Computed values

Ba4OZn(010) surface (Cmcm) | r2SCAN | surface energy 0.3 J/m²
BiTe2 (C2/m) | HSE06 with spin-orbit coupling | band gap by HSE06 with spin-orbit coupling 0.00 eV | inversion energy by HSE06 (negative if inverted) -0.12 eV
wurtzite ClLi | HSE06 with spin-orbit coupling, on the junction's k-mesh | computed band gap of the junction's crystal, with spin-orbit coupling 7.32 eV
Ge3O8Zn2 (P4_332), temperature: 300 | PBEsol | lattice thermal conductivity in its best direction at 300 K by the Boltzmann equation in PBEsol 10.20 W/(m K) | mean lattice thermal conductivity with one isotope of each element at 300 K by the Boltzmann equation in PBEsol 10.32 W/(m K) | share of the heat-carrying phonons' scattering that is by four-phonon collisions at 300 K by the Boltzmann equation in PBEsol 3.8 % | free path beyond which half of the heat is carried at 300 K by the Boltzmann equation in PBEsol 134.2 nm | lattice thermal conductivity along a at 300 K by the Boltzmann equation in PBEsol 10.20 W/(m K) | lattice thermal conductivity along b at 300 K by the Boltzmann equation in PBEsol 10.20 W/(m K)
Cs2Te3 (Cmc21) | HSEsol | computed least direct gap 1.29 eV | computed band gap with spin-orbit coupling 1.12 eV | density 4.91 g/cm³ | energy above competing phases -28 meV/atom
BeS4Zn3 (I-42m), temperature: 300, mass of: Be, mass: 65.4 | Boltzmann equation in r2SCAN, with Be's mass set to 65.4 | mean lattice thermal conductivity at 300 K by the Boltzmann equation in r2SCAN, with one element's mass changed 27.47 W/(m K) | lattice thermal conductivity in its best direction at 300 K by the Boltzmann equation in r2SCAN, with one element's mass changed 28.08 W/(m K) | lattice thermal conductivity in its worst direction at 300 K by the Boltzmann equation in r2SCAN, with one element's mass changed 27.17 W/(m K) | ratio of the best direction's lattice thermal conductivity to the worst's at 300 K by the Boltzmann equation in r2SCAN, with one element's mass changed 1.03 | mean lattice thermal conductivity with one isotope of each element at 300 K by the Boltzmann equation in r2SCAN, with one element's mass changed 29.08 W/(m K) | mean width of the phonons, as a share of their frequency, at 300 K by the Boltzmann equation in r2SCAN, with one element's mass changed 1.59 %
cubic GeTe (Fm-3m) | r2SCAN+rVV10 | bulk modulus 54 GPa; vs measured: GeTe (R3m): bulk modulus 36.7 GPa (resonant ultrasound spectroscopy at room temperature)
ordered CuAlSe0.5S1.5 (C2), temperature: 300, mass of: Al, mass: 115.6 | Boltzmann equation in the hybrid HSE06, with Al's mass set to 115.6 | mean lattice thermal conductivity at 300 K by the Boltzmann equation in HSE06, with one element's mass changed 8.53 W/(m K) | lattice thermal conductivity in its best direction at 300 K by the Boltzmann equation in HSE06, with one element's mass changed 9.48 W/(m K) | lattice thermal conductivity in its worst direction at 300 K by the Boltzmann equation in HSE06, with one element's mass changed 7.86 W/(m K) | ratio of the best direction's lattice thermal conductivity to the worst's at 300 K by the Boltzmann equation in HSE06, with one element's mass changed 1.21 | mean lattice thermal conductivity with one isotope of each element at 300 K by the Boltzmann equation in HSE06, with one element's mass changed 8.57 W/(m K) | mean width of the phonons, as a share of their frequency, at 300 K by the Boltzmann equation in HSE06, with one element's mass changed 2.48 %
B27 BHf | the Boltzmann equation for a metal (r2SCAN, scaled by Ziman's formula, with PBEsol's spin-orbit correction) | phonon-limited resistivity at 77 K by Ziman's formula in r2SCAN, with any correction for spin-orbit coupling 2.19 μΩ cm
AsF6Na (R-3) | HSE06 | computed band gap 8.3 eV
Rb2Te2 (Pbam) | HSEsol | computed least direct gap 1.71 eV | computed band gap with spin-orbit coupling 1.55 eV | density 4.62 g/cm³ | energy above competing phases 9 meV/atom
Ruddlesden–Popper Ba3O7Zr2 | r2SCAN+rVV10 | density 6.14 g/cm³ | energy above competing phases -1 meV/atom | cohesive energy 6.76 eV/atom
ThSiO4 (P21/c), temperature: 300, mass of: Th, mass: 88.9 | Boltzmann equation in r2SCAN, with Th's mass set to 88.9 | mean lattice thermal conductivity at 300 K by the Boltzmann equation in r2SCAN, with one element's mass changed 4.53 W/(m K) | lattice thermal conductivity in its best direction at 300 K by the Boltzmann equation in r2SCAN, with one element's mass changed 5.18 W/(m K) | lattice thermal conductivity in its worst direction at 300 K by the Boltzmann equation in r2SCAN, with one element's mass changed 4.18 W/(m K) | ratio of the best direction's lattice thermal conductivity to the worst's at 300 K by the Boltzmann equation in r2SCAN, with one element's mass changed 1.24 | mean lattice thermal conductivity with one isotope of each element at 300 K by the Boltzmann equation in r2SCAN, with one element's mass changed 4.55 W/(m K) | mean width of the phonons, as a share of their frequency, at 300 K by the Boltzmann equation in r2SCAN, with one element's mass changed 1.70 %
O7TaY3 (C222_1) | r2SCAN | magnetic moment 0.0 μB per atom
ScTe2 (Immm) | r2SCAN+rVV10 | shear modulus 29 GPa | Young's modulus 74 GPa
Ir2Ta (Cmcm) | r2SCAN (remark: the magnetic order is undecided) | largest atomic moment 0.15 μB | magnetisation 0.05 T | size of the spin polarisation at Fermi level 31 % | lead of parallel spins over the best other order 1.2 meV per magnetic atom
ordered W0.8Mo0.2 (I4/m) | r2SCAN | formation energy 0.0 eV per atom
MnSbSe2Cl (C2/m) | r2SCAN | shear modulus 19 GPa | Young's modulus 47 GPa
In2GeTe6 (C2/c) | a fit to the RPA's screening (on r2SCAN's bands) | inverse range of the screening 1.09 Å⁻¹
BiSb2Te3 (P-3m1) | rev-vdW-DF2 | volume 33 Å³ per atom
AsMgPSn (I2_12_12_1) | AMSET without the carriers' screening of phonons (r2SCAN's bands fitted to HSE06's, with spin-orbit coupling) | Seebeck coefficient with 10¹⁹ electrons per cm³ at 900 K by AMSET -233 μV/K | rate at which polar phonons scatter electrons in the pure crystal at 900 K 50.6 per ps | share of polar phonons in the pure crystal's scattering of electrons at 900 K 93 % | conductivity with 10¹⁹ electrons per cm³ at 900 K by AMSET 166 S/cm
Er3Pr2Se6 (C2/m) | r2SCAN | plasma energy in r2SCAN 4.18 eV | resistivity at 300 K of a square wire 8 nm wide in r2SCAN 48.4 μΩ cm | phonon-limited resistivity at 77 K by Ziman's formula in r2SCAN 6.50 μΩ cm | Drude lifetime of the electrons at 300 K in r2SCAN 8.3 fs | rise of the phonon-limited resistivity with temperature at 300 K in r2SCAN 0.349 % per K | ratio of the highest to the lowest resistivity by direction in r2SCAN 1.60
LiSnN (P63mc) | HSE06+D3 | volume 14 Å³ per atom
Li2Pr2Cu15 (R-3m), (10-11) surface | r2SCAN | surface energy 1.3 J/m²
Nb5Te2 (I4/mmm) | r2SCAN | ratio of the second-greatest to the greatest of the three principal plasma energies 1 | share of sunlight that a flat surface absorbs 43 % | transmittance of daylight through a film 10 nm thick 23 % | plasmonic quality −ε1/ε2 at 633 nm 0.04 | reflectance at 633 nm 55 % | contrast of the reflectance between polarisations at 633 nm 14 points
Li3Sb2Y (P-3m1) | r2SCAN | volume 21 Å³ per atom
theta-Al2O3 (C2/m) | r2SCAN | mass that the first step takes up from ice 17.7 %
cubic perovskite BaO3Si (Pm-3m) | HSE06 | computed least direct gap 3.15 eV
calcite-type GaBO3 (R-3c) | strained cells' levels (r2SCAN, without spin-orbit coupling) | electrons' deformation potential 12.4 eV
C3Nb2Ta2 (R-3m), spin-orbit: if heavy | the Boltzmann equation for a metal (r2SCAN, scaled by Ziman's formula, with PBEsol's spin-orbit correction) | phonon-limited resistivity at 77 K by Ziman's formula in r2SCAN, with any correction for spin-orbit coupling 3.06 μΩ cm
Cu2Se2SiTe2Zn (Fmm2), temperature: 300, mass of: Zn, mass: 112.4 | Boltzmann equation in r2SCAN+rVV10, with Zn's mass set to 112.4 | mean lattice thermal conductivity at 300 K by the Boltzmann equation in r2SCAN, with one element's mass changed 5.31 W/(m K) | lattice thermal conductivity in its best direction at 300 K by the Boltzmann equation in r2SCAN, with one element's mass changed 5.83 W/(m K) | lattice thermal conductivity in its worst direction at 300 K by the Boltzmann equation in r2SCAN, with one element's mass changed 4.95 W/(m K) | ratio of the best direction's lattice thermal conductivity to the worst's at 300 K by the Boltzmann equation in r2SCAN, with one element's mass changed 1.18 | mean lattice thermal conductivity with one isotope of each element at 300 K by the Boltzmann equation in r2SCAN, with one element's mass changed 5.40 W/(m K) | mean width of the phonons, as a share of their frequency, at 300 K by the Boltzmann equation in r2SCAN, with one element's mass changed 2.00 %
Ba2Te (R-3m) | r2SCAN | formation energy -1.3 eV per atom